Simulation summary

According to r²SCAN, of the electrons alone, at long wavelengths, rhombohedral scandium oxyfluoride (space group No. 166) has a birefringence δ of 0.108 and a refractive index (RI) of 1.920.

According to r²SCAN, Ba5SrPtHg2 (space group I4mm) has a volume per atom of 44 Å3/atom.

At the G₀W₀@r²SCAN (with r²SCAN's spin-orbit coupling added) level, monoclinic PbBOF₃ (space group No. 4) shows a computed minimum direct band gap (G0W0+SOC) of 7.22 eV and a computed energy of the minimum direct gap above E_g in G₀W₀ with SO coupling of 0.46 eV.

According to r²SCAN, tetragonal strontium palladium hydride (SrPd₂H₅) (space group No. 139) has a density ρ of 6.24 g/cc, a cohesive energy per atom of 3.01 eV per atom and an electronic density of states at the Fermi level N(E_F) of 0.137 per eV per atom.

According to r²SCAN+rVV10, Rb2MgSiSe4 (space group Fddd) has a volume per atom of 32 Å3/atom.

At the r²SCAN+rVV10 level, tetragonal Hg₂AgAsI₂ (space group No. 122) shows a m_e* of 0.11 mₑ.

At the HSE level, cubic gold niobium selenide (Au₃NbSe₄) (space group No. 215) shows a computed band gap of 1.3 eV.

According to r²SCAN, LiNb2Se4 (space group P-3m1) has a logarithmic moment ω_log of the Eliashberg spectral function at the r2SCAN level of 13.5 meV, a r2SCAN London penetration depth λ_L in the clean limit of 118 nm, an intrinsic coherence length ξ_0 from r²SCAN of 23 nm, a spread of SC gap Δ(k) over the FS, r2SCAN of 49 % and an electron–phonon coupling constant times mean square phonon energy in r2SCAN of 269 meV².

According to r²SCAN+rVV10, triclinic Tl₂Se₃P₂F₁₂ (space group No. 2) has a net spin moment of 0.0 μB/atom.

According to r²SCAN+rVV10, vacancy-ordered double perovskite rubidium hexaiodoplatinate has a volume per atom of 39 Å3/atom. In experiments on Rb2PtI6 (Fm-3m), the volume is 39.20 Å³/atom (diffraction).

At the r²SCAN level, orthorhombic tin tungstate (space group No. 52) shows a density ρ of 7.36 g/cc and a cohesive energy per atom of 5.79 eV per atom.

According to r²SCAN, monoclinic cadmium tetraphosphide (space group No. 14) has a hole effective mass in the heaviest direction of 0.77 mₑ, a VB1–VB2 splitting at the VBM of 0.62 eV, a smallest splitting between the lowest and next conduction bands near the conduction band minimum of 0.35 eV, a minimum splitting between the top two valence bands near the VBM of 0.53 eV, an abs(E_c↑ − E_c↓) of 0.00 eV and an absolute VBM offset between spin channels of 0.00 eV.

At the r²SCAN level, cubic vanadium osmium germanide (V₆OsGe) (space group No. 200) shows a formation energy from the elements of -0.4 eV per atom.

According to r²SCAN+rVV10, MgIn2Te3 (space group Cmcm) has a volume per atom of 32 Å3/atom.

According to r²SCAN, AgI (space group F-43m) has a volume per atom of 36 Å3/atom. When it is measured, the volume is 34.31 Å³/atom (diffraction).

At the GGA-PBE level, orthorhombic intermetallic ScIrGa (space group No. 62) shows a volume per atom of 17 Å3/atom.

At the r²SCAN level, rhombohedral Al₄Be₂BC₃ (space group No. 166) shows a density ρ of 2.74 g/cc, a cohesive energy per atom of 5.20 eV per atom and an electronic density of states at the Fermi level N(E_F) of 0.169 per eV per atom.

At the r²SCAN level, Lu2O2Te (space group P-3m1) shows a volume per atom of 18 Å3/atom.

At the r²SCAN, of the electrons alone, at long wavelengths level, orthorhombic dysprosium gallium oxide (Dy₃GaO₆) (space group No. 36) shows a refractive index (RI) of 1.971 and a birefringence δ of 0.038.

According to GGA-PBEsol, TiW2 (space group I4/mmm) has an ω_ln of 15.3 meV, a λ_L (clean limit) of 38 nm, a superconducting coherence length in the clean limit of 255 nm, a spread of SC gap Δ(k) over the FS of 99 % and an electron–phonon coupling constant times mean square phonon energy of 226 meV².

According to r²SCAN, static, by perturbation theory, Ca2TiSnO6 (space group R3) has a powder-averaged static SHG coefficient of 1.81 pm/V and a largest static nonlinear optical coefficient d for parallel polarisations of 3.36 pm/V.

At the r²SCAN level, double perovskite AgCs₂AsCl₆ shows a conduction-band density of states effective mass of 0.89 mₑ, an effective electron mass m_n* in the direction of lowest mass of 0.36 mₑ, a maximum directional electron effective mass of 0.36 mₑ, an energy of the next band above the CBM at the same k-point, relative to the CBM of 2.20 eV, a hole DOS mass of 1.19 mₑ and a hole effective mass in the lightest direction of 0.45 mₑ.

According to r²SCAN+D4, GaTeI (space group P-3m1) has a m_e* of 0.29 mₑ.

According to r²SCAN, cubic intermetallic La₂CdTl (space group No. 225) has a density ρ of 7.97 g/cc, a cohesive energy per atom of 3.23 eV per atom and an electronic density of states at the Fermi level N(E_F) of 0.464 per eV per atom.

According to r²SCAN, tetragonal intermetallic ScPt₅Al₂ (space group No. 139) has a density ρ of 14.82 g/cc, an E_compound − E_competing phases of -29 meV atom⁻¹, a cohesive energy per atom of 6.10 eV per atom and an electronic density of states at the Fermi level N(E_F) of 0.18 per eV per atom.

According to r²SCAN, orthorhombic magnesium orthostannate (space group No. 65) (remark: or more) has a hole effective mass in the heaviest direction of 50 mₑ.

According to r²SCAN, rhombohedral thallium lutetium selenide (TlLuSe₂) (space group No. 166) has a density ρ of 7.97 g/cc, an E_compound − E_competing phases of -67 meV atom⁻¹ and a cohesive energy per atom of 4.41 eV per atom.

According to r²SCAN+rVV10, tetragonal strontium tantalum chloride (SrTa₂Cl₁₂) (space group No. 125) has a density ρ of 3.46 g/cc, an E_compound − E_competing phases of 26 meV atom⁻¹ and a cohesive energy per atom of 4.18 eV per atom.

According to HSE06+D3, monoclinic Li₂NH₂Br (space group No. 6) has a net spin moment of 0.0 μB/atom.

According to r²SCAN, intrinsic part, bands filled at 300 K, tetragonal RhLaGeO (space group No. 129) has a SHC for spin along the spin-current direction (r2SCAN) of 74 ħ/e S/cm and a spin Hall conductivity σ_SH from the r2SCAN meta-GGA of 76 ħ/e S/cm.

At the HSE level, LiMgAsO4 (space group Pnma) shows a computed minimum direct band gap of 5.81 eV.

At the r²SCAN level, orthorhombic lead platinum oxide (PbPtO₃) (space group No. 63) shows a computed minimum direct band gap of 0.90 eV.